Simulation summary

| formula | space group | case | experiment | functional | remark | result |
|---|---|---|---|---|---|---|
| ZrTi3Si3Ge | Pm | at the lattice parameters of NbTi3Si3Ge | - | DFT (PBEsol) | - | avg. NN distance r_NN 2.509 Å; mean distance d_avg of the 12 nearest atoms from the Zr site 2.847 Å |
| SnSiO4 | P2_1/c | - | - | TPSS | - | computed direct gap E_g,dir 2.154 eV |
| Bi2OTeCl2 | P-4m2 | - | - | SevenNet-l3i5 (machine-learned potential) | - | lowest zone-center optical phonon frequency (negative if imaginary) -190.8 cm⁻¹ |
| B1 ErSb | - | biaxially strained by +2% in the (111) plane | unstrained ErSb (Fm-3m): ordered moment 7 μB (powder, for Er, neutron diffraction) | RPBE | doubtful: the cells may be in different spin or electronic states, so their differences needn't come from the stated change | mean density of states in a window of roughly ±0.2 eV centred on E_F 0.143 states/eV per atom; degree of spin polarisation around E_F 2.55 %; largest atomic spin magnetic moment 3.032 Bohr magnetons |
| Ti2N2S | Cmc2_1 | - | - | DFT (PBEsol) | - | unit cell dimension a 11.29 Å; unit-cell edge length b 5.900 Å; lattice constant c 5.298 Å; ρ_calc 2.932 g cm⁻³; avg. NN distance r_NN 1.967 Å; d_min(N–first shell) 1.889 Å |
| CoMnAs2 | Pmn21 | at 8 GPa | - | MACE-MPA-0 (machine-learned potential) | - | average volume per atom 13.3 Å³ per atom |
| Sn3Ge3As8 | R3 | uniaxially strained by -3% along [0001] | - | DFT (PBE) | - | average volume per atom 25.8 Å³ per atom |
| IrCS4 | P21/c | +0.75% uniaxial strain along [100] | - | PET-MAD-S 1.6 (machine-learned potential) | - | ΔE vs. the undeformed cell 0.343 meV/atom; longitudinal stress in uniaxial tension (+) or compression (−) 0.841 GPa |
| Y2GaAlO6 | R3 | - | - | r²SCAN+rVV10 | doubtful | hole effective mass (harmonic mean over directions) 1.149 m0 |
| In2Ca2AsSb | P4mm | - | - | r2SCAN meta-GGA | - | computed direct gap E_g,dir 0.200 eV |
| Zn3PSb | Pmm2 | - | - | MACE-MPA-0 (machine-learned potential) | - | average volume per atom 21.9 Å³ per atom |
| NbSSe | - | sheet, +2% biaxial strain in its plane | - | r2SCAN meta-GGA | - | mean density of states in a window of roughly ±0.2 eV centred on E_F 0.986 states/eV per atom; ΔE vs. the undeformed cell 10.80 meV/atom; mean in-plane stress (σ_xx + σ_yy)/2 (negative in compression) 2.586 N/m |
| In2Ga2P3F3 | R3 | - | - | PET-MAD-S 1.6 (machine-learned potential) | - | lowest zone-center optical phonon frequency (negative if imaginary) 31.33 cm⁻¹ |
| BaSr2Sn3O9 | P4/mmm | +1.6% uniaxial strain along [110] | - | rigid-ion Morse (force field) | - | ΔE vs. the undeformed cell 2.460 meV/atom; longitudinal stress in uniaxial tension (+) or compression (−) 3.588 GPa |
| TaPt3 | Pm-3m | - | - | r2SCAN meta-GGA | - | mean density of states in a window of roughly ±0.2 eV centred on E_F 1.218 states/eV per atom; average Fermi velocity 2.632 10⁵ m/s; G_H 73.59 GPa; polycrystalline Young's modulus (Hill) 203.1 GPa; elastic stiffness coefficient c11 386.7 GPa; elastic stiffness coefficient c12 229.7 GPa |
| BaIrAgIn2 | I4mm | uniaxially strained by -0.5% along [110] | - | DFT (PBEsol) | - | mean density of states in a window of roughly ±0.2 eV centred on E_F 0.577 states/eV per atom; ΔE vs. the undeformed cell 0.109 meV/atom; longitudinal stress in uniaxial tension (+) or compression (−) -0.197 GPa |